Calculated properties

## NiAlSb (space group F-43m)
HSE06 results
elastic tensor component C44: 51.63 GPa
Poisson's ratio (Voigt–Reuss–Hill average): 0.322
longitudinal wave velocity of the polycrystalline aggregate: 5.143 km/s
transverse wave speed cT in a polycrystalline solid: 2.637 km/s
Debye temperature ΘD from the average sound velocity: 341.3 K

## ReFePd (space group P3m1)
HSE06 results
remark: not the ground state; doubtful; without LO-TO splitting
highest Γ-point phonon frequency: 314 cm⁻¹

## wurtzite InN (space group P63mc), -2.4% uniaxial strain along [11-20]
GFN1-xTB (tight binding) results
average volume per atom: 17 A^3/atom
experimental value: unstrained InN (P63mc): volume = 15.39 Å³/atom (diffraction)

## CsWBr6 (space group R-3m), +4.5% equibiaxial strain in (0001), other strain components zero
r2SCAN results
mean NN distance: 2.657 Å
shortest W–neighbor distance in the first coordination shell: 2.497 Å
maximum distance from W to its first-shell neighbors: 2.497 Å

## montroydite (HgO) (space group Pnma), -2% biaxial strain in the (001) plane
rVV10 results
average volume per atom: 17 A^3/atom
experimental value: unstrained HgO (Pnma): volume = 16.07 Å³/atom (diffraction)

## CaCdOSe (space group P6_3mc)
r2SCAN results
static dielectric constant: 12

## In4N3P (space group Pm)
PBEsol results
minimum optical phonon frequency ω_min at the Γ point (imaginary modes negative): 58.36 cm⁻¹

## TiAuIn (space group F-43m)
PET-OMAD-S (machine-learned potential) results
average volume per atom: 20 A^3/atom

## Ta2O5 (space group Pmmn), biaxially strained by -2% in the (001) plane
PBEsol results
remark: without LO-TO splitting
highest Γ-point phonon frequency: 1052 cm⁻¹

## N2S3O2 (space group C2/c), at 4 gigapascals
HSE06+D3(BJ) results
average volume per atom: 14 A^3/atom

## Sc6In4AlGa (space group I4/mmm)
PBEsol results
density of states within about 0.4 eV of the Fermi energy: 0.834 states/eV per atom
G_VRH: 45.27 GPa
isotropic Young's modulus in the Voigt–Reuss–Hill (VRH) scheme: 113.3 GPa
Γ-point frequency of the computational cell's topmost phonon branch: 298.8 cm⁻¹
excess enthalpy over a mechanical mixture of P4/mmm Sc3In2Al and P4/mmm Sc3In2Ga: 3.251 meV atom⁻¹
Poisson's ratio (Voigt–Reuss–Hill average): 0.251

## Na2LiRhH6 (space group P-3m1), biaxially strained by +1.6% in the (0001) plane
PET-MAD-S 1.6 (machine-learned potential) results
strain energy: 1.099 meV atom⁻¹
average in-plane stress (σxx + σyy)/2 (tensile > 0): 0.894 GPa

## ZrRh2Ni (space group P4/mmm)
r2SCAN results
remark: without LO-TO splitting
highest Γ-point phonon frequency: 230 cm⁻¹

## K3In2Br5 (space group I4/mmm), applied [110]–[001] shear of +1.12%
PBEsol results
remark: without LO-TO splitting
highest Γ-point phonon frequency: 135 cm⁻¹

## ScAg5Si (space group P4/mmm), constrained to the ScPt5Si lattice
LDA results
density of states within about 0.2 eV of the Fermi energy: 0.562 states/eV per atom

## LaTiO (space group P4/nmm)
MACE-MPA-0 (machine-learned potential) results
bulk modulus: 104 GPa

## RbTlS (space group P3m1)
DD-r²SCANH results
calculated smallest valence-to-conduction band gap at the same k-point: 2.734 eV

## Mn2Fe (space group C2/c)
PET-OMat-S (machine-learned potential) results
ΔEf: 0.0 eV atom⁻¹

## Be2Zn3Se4Te (space group Imm2)
r2SCAN results
electron effective mass m*: 0.19 mₑ

## MgGeN2 (space group R3m), biaxially strained by +2% in the (10-10) plane
PET-OMat-S (machine-learned potential) results
average volume per atom: 13 A^3/atom

## GaAl2PAs2 (space group P3m1), at 2 gigapascals
r2SCAN results
lattice parameter along the a axis: 3.933 Å
unit cell dimension c: 9.625 Å
D_calc: 3.922 g cm⁻³
mean NN distance: 2.393 Å
shortest Ga–neighbor distance in the first coordination shell: 2.420 Å
maximum distance from Ga to its first-shell neighbors: 2.431 Å

## CaEu2La3Zn3In3 (space group Imm2)
HSE12s results
average volume per atom: 30 A^3/atom

## Bi2Te3 (space group R3m)
r²SCAN+D3(BJ) results
remark: without LO-TO splitting
highest Γ-point phonon frequency: 147 cm⁻¹
experimental value: Bi2Te3 (R-3m): highest zone-centre phonon = 134 cm⁻¹ (single crystal, 298 K, A1g Raman mode, bulk, Raman spectroscopy)

## TiPdCuAu (space group I-4m2)
PBEsol results
intraband plasma frequency ωp (E ∥ ab): 4.005 eV
bare c-axis plasma frequency ωp,c: 2.034 eV
orientationally averaged ρλ figure of merit: 15.75 10⁻¹⁶ Ω m²
ρ0λ within the basal plane: 12.08 10⁻¹⁶ Ω m²
ρλ figure of merit for c-axis transport: 40.20 10⁻¹⁶ Ω m²
Poisson's ratio (Voigt–Reuss–Hill average): 0.369

## Cs2HgBr (space group Cmcm)
PBEsol results
density of states within about 0.4 eV of the Fermi energy: 0.420 states/eV per atom

## scheelite-type YVO4
r2SCAN results
average volume per atom: 12 A^3/atom
experimental value: YVO4 (I41/amd): volume = 13.28 Å³/atom (diffraction)

## V2W2O11 (space group R-3m)
DD-r²SCANH results
calculated smallest valence-to-conduction band gap at the same k-point: 1.984 eV

## ZrAgIn (space group Cmcm)
HSE06 results
calculated VBM–CBM gap: 0.0 eV

## RaSrSTe (space group R3m), +2% uniaxial strain along [0001]
r2SCAN results
strain energy: 2.072 meV atom⁻¹
uniaxial stress (tension positive): 0.924 GPa

## KTaO3 (space group Pm-3m), +2% axial strain along [111] at fixed cross-section
PET-OMAD-S (machine-learned potential) results
strain energy: 4.855 meV atom⁻¹
uniaxial stress (tension positive): 6.080 GPa

## YInGa2N4 (space group I-4)
GW (G0W0@HSE06) results
calculated smallest valence-to-conduction band gap at the same k-point: 2.793 eV

## IrCo2Si3 (space group P4/mmm)
PET-OMAD-S (machine-learned potential) results
G_VRH: 53.62 GPa
isotropic Young's modulus in the Voigt–Reuss–Hill (VRH) scheme: 149.8 GPa
elastic tensor component C11: 314.6 GPa
elastic tensor component C12: 194.4 GPa
elastic tensor component C13: 228.6 GPa
elastic tensor component C33: 255.6 GPa